Simulation summary

1. orthorhombic FeSe2: PBE cell volume per atom 17.3 A^3/atom; vs experiment: volume 16.52 Å³/atom (198 K, diffraction)
2. Nb2AsP (Cm, #8), uniaxial strain ε = +2% along [001]: LDA cell volume per atom 16.3 A^3/atom
3. Zr3CN (R3c), +2.4% biaxial strain in the (0001) plane: LDA cell volume per atom 14.8 A^3/atom
4. AgInS2 (R-3m): r2SCAN cell volume per atom 19.9 A^3/atom; vs experiment: volume 19.76 Å³/atom (diffraction)